First-principles data

Crystal & Space group & System & Functional & Remark & Result & measured \\
\hline
Nb7Ni & R-3m & - & HSEsol & - & density of states N(E) averaged over approximately EF ± 0.4 eV 0.769 states/eV per atom & - \\
Bi₂SnBa & Cmcm & +1% isotropic strain within the (100) plane & GGA-PBEsol & - & density of states N(E) averaged over approximately EF ± 0.2 eV 0.455 states/eV per atom; elastic strain energy 0.831 meV/atom; avg. in-plane stress (+ = tension) 0.480 GPa & - \\
C₂H₃P & Cmc2₁ & - & LDA & - & theoretical smallest valence-to-conduction band gap at the same k-point 2.803 eV & - \\
Ni₂ZrSi₂ & I4/mmm & - & LDA & - & density of states N(E) averaged over approximately EF ± 0.2 eV 0.573 states/eV per atom & - \\
PtPd₂ZrSi₄ & Pm & - & OFR2 & - & density of states N(E) averaged over approximately EF ± 0.2 eV 0.403 states/eV per atom & - \\
lead monosulfide (PbS) & P6₃mc & +2% isotropic strain within the (0001) plane & r2SCAN-L & - & hole effective mass (harmonic mean over directions) 0.529 m_e & unstrained PbS (Fm-3m): hole mass = 0.1 m_e \\
ordered MnSe₀.₅Te₀.₅ & Cm & - & PBEsol+SOC & - & highest spin magnetic moment among all atomic sites 4.173 μ_B; maximum absolute site-resolved orbital moment m_orb 0.026 μ_B & - \\
Ir₂Nb₃Ti₃ & Pmm2 & - & r²SCAN & - & unit-cell parameter c 5.049 Å; ρ 10.28 g/cm³; mean NN distance 2.602 Å & - \\
Hg₂Os₂LaC & P4/mmm & - & LDA & - & compression modulus 187 GPa & - \\
C₁₄H₈S₆ & P2₁/c & pressure: 1 GPa & vdW-DF-cx & - & hole effective mass (harmonic mean over directions) 2.007 m_e & - \\
MgLi₂SiS₄ & I-4 & +1% isotropic strain within the (001) plane & HSE06 & - & theoretical VBM–CBM gap 4.51 eV & - \\
Al₃In₅As₄Sb₄ & R3m & - & PET-OMAD-S (machine-learned potential) & without LO-TO splitting & ω_max(Γ) 349 1/cm & - \\
C₁₈H₁₀Cl₂N₂O₄ & P2₁/c & pressure: 1.5 GPa & rVV10 & - & atomic volume 9.4 Å³ per atom & C18H10Cl2N2O4 (P21/c) at ambient pressure: volume = 10.73 Å³/atom (300 K, diffraction) \\
Pt₅FeV₂ & P-4m2 & - & GGA-PBEsol & doubtful & E_f -0.44 eV/atom & - \\
Sc3Sn & Pm-3m & - & rSCAN & - & theoretical VBM–CBM gap 0.00 eV & - \\
VFe4AlSi2 & R3m & R3m order with 50% unlike pairs & MACE-MPA-0 (machine-learned potential) & - & E − E(R-3m order, 100% unlike pairs) 5.222 meV/atom & - \\
Be6CdHgTe8 & F-43m & - & GGA-PBEsol & - & extinction coefficient at 193 nm 2.545; signed birefringence (nε − nω) 0.000 & - \\
WHfZr₄N₆ & C2/m & - & r²SCAN & - & compression modulus 172 GPa & - \\
Cd₂Sn₄S₃Te₃ & P3m1 & cell parameters taken from Sn₄Ge₂S₃Te₃ & GGA-PBEsol & - & density of states N(E) averaged over approximately EF ± 0.4 eV 0.167 states/eV per atom & - \\
Ti4NiAg & P4/mmm & - & r2SCAN+rVV10 & - & density of states N(E) averaged over approximately EF ± 0.2 eV 0.654 states/eV per atom & - \\
BaSiP₂O₈ & C2/m & -0.8% isotropic strain within the (001) plane & r²SCAN & - & effective mass of electrons 0.54 m_e & - \\
ordered Sn₀.₅Ge₀.₅Se & R-3m & +2% [11-20] uniaxial strain & HSE06 & - & theoretical VBM–CBM gap 0.00 eV & - \\
magnesium metagermanate (MgGeO₃) & R3 & -3.6% isotropic strain within the (0001) plane & rigid-ion Morse (force field) & - & elastic strain energy 37.55 meV/atom; avg. in-plane stress (+ = tension) -18.11 GPa & - \\
MoWAs₂Br₂ & P3m1 & (0001) plane strained biaxially by +2%, remaining dimensions unchanged & HSE06+D3(BJ) & - & theoretical VBM–CBM gap 1.07 eV & - \\
Ru₃UB₂ & P6/mmm & - & MS-B86bl & - & E_f -0.42 eV/atom & - \\
CoNb₁₅ & Cmmm & - & SevenNet-0 (machine-learned potential) & - & E_f 0.02 eV/atom & - \\
SnTi₃O & Pm-3m & - & GGA-PBEsol & - & density of states N(E) averaged over approximately EF ± 0.2 eV 1.268 states/eV per atom; spin polarization around the Fermi energy 3.81 %; polycrystalline shear modulus in the Voigt-Reuss-Hill approximation 33.99 GPa; Hill Young's modulus EH 95.03 GPa; elastic stiffness constant C11 180.7 GPa; elastic stiffness constant C12 142.1 GPa & - \\
A15 InNb₃ & - & +2% isotropic strain within the (001) plane & HSE06 & - & atomic volume 18.7 Å³ per atom & unstrained InNb3 (Pm-3n): volume = 18.64 Å³/atom (diffraction) \\
MnCdTe₂ & Cm & - & HSE06 & - & theoretical VBM–CBM gap 2.11 eV & MnCdTe2 (alloy, F-43m): band gap = 2.1 eV (293 K, optical absorption edge) \\
rutile tantalum(IV) oxide & P4₂/mnm & +2.25% [100] uniaxial strain & GGA-PBEsol & - & atomic volume 11.7 Å³ per atom & unstrained TaO2 (I41/a): volume = 11.31 Å³/atom (diffraction) \\
Al₂Cr₅Ti & P-4m2 & cell parameters taken from TiCr₅Ga₂ & rev-vdW-DF2 & - & density of states N(E) averaged over approximately EF ± 0.2 eV 0.782 states/eV per atom & - \\
Au5BiS4 & P-1 & - & PET-OMat-S (machine-learned potential) & - & E_f -0.08 eV/atom & - \\